According to PBEsol, NiFeSb (space group F-43m) (remark: not the ground state) has a net magnetization of 1.13 μ_B/atom. In the lab, it shows a saturation moment per atom of 0.787 μB (C1_b half-Heusler).
At the LDA level, MoSbF (space group P-6m2) (on the lattice of MoAsF) shows a net magnetization of 0.14 μ_B/atom.
According to r2SCAN, PdNiAuAg (space group Cm) has a net magnetization of 0.22 μ_B/atom.
At the LDA level, CsMn2P2 (space group I4/mmm) (AFM, alternating (100) planes) shows a net magnetization of 0.00 μ_B/atom.
According to r2SCAN, MnCo3Ni (space group R3m) (at 2 GPa) has a net magnetization of 1.76 μ_B/atom.
According to r²SCAN+rVV10, L10 iron palladium (space group P4/mmm) (AFM, alternating (110) planes) has a net magnetization of 0.00 μ_B/atom. As measured, FePd (disordered fcc, Fm-3m) has a saturation moment per atom of 1.5 μB (298 K, atomically disordered).
According to PBE+U, CsRbMnHgF6 (space group P4/nmm) has a net magnetization of 0.50 μ_B/atom.
According to r2SCAN, TiVO4 (space group Cmmm) (+1% uniaxial deformation along [001]) has a net magnetization of 0.17 μ_B/atom.
According to PBEsol, Fe6CoNi5 (space group P4/mmm) ((001)-plane biaxial strain: +3%, cell clamped out of plane) has a net magnetization of 1.69 μ_B/atom.
At the PBEsol level, HfVS4 (space group I-4m2) (at 5 GPa) shows a net magnetization of 0.06 μ_B/atom.
At the r2SCAN level, Co3RuSiGe (space group Pm) shows a net magnetization of 0.50 μ_B/atom.
At the r²SCAN+rVV10 level, NiAs-type chromium monoantimonide (at 10 GPa) shows a net magnetization of 1.35 μ_B/atom.
According to PBE, FeCoPtNi (space group Pmmm) has a net magnetization of 1.39 μ_B/atom. In the lab, Fe0.25Co0.25Ni0.25Pt0.25 (alloy, Fm-3m) shows a saturation moment per atom of 1.456 μB (50 K, isothermal magnetization curve).
According to PBEsol0, spinel nickel orthogermanate (+0.75% biaxial strain parallel to (001)) has a net magnetization of 0.57 μ_B/atom.
At the LDA level, YFe2B2 (space group I4/mmm) ((100)-plane biaxial strain: -4.5%, cell clamped out of plane) shows a net magnetization of 0.30 μ_B/atom.
According to WC, LiVF3 (space group R-3) (-3% biaxial strain in the (0001) plane) has a net magnetization of 0.00 μ_B/atom.